- TlBa₁₅W₇TcO₄₀ (Cm): HSE06 computed energy gap 2.20 eV
- K3Sc4Te8 (C2/m): r2SCAN+rVV10 ΔE_f -1.39 eV atom⁻¹
- YHfRe₃Os (P6₃mc), (112̄0) facet: r2SCAN surface formation energy 2.62 J/m2
- MgHfTaN3 (R3m), (10-17) surface: r2SCAN surface formation energy 1.82 J/m2
- Rb₈WP₄ (Fd3̄m): r2SCAN+rVV10 magnetization M 0.00 μB/atom
- SrBON (P21/c): HSE06 average volume per atom 12.8 Å³/atom; vs measured: volume = 12.76 Å³/atom (diffraction)
- Fe3Co2Si3 (P63/mcm), interstitial H: r2SCAN ΔM_tot of the cell on adding one H atom -0.59 μ_B, net moment loss −ΔM on addition of one H atom 0.59 μ_B
- CsTi₅O₈ (Pm): r2SCAN computed energy gap 0.10 eV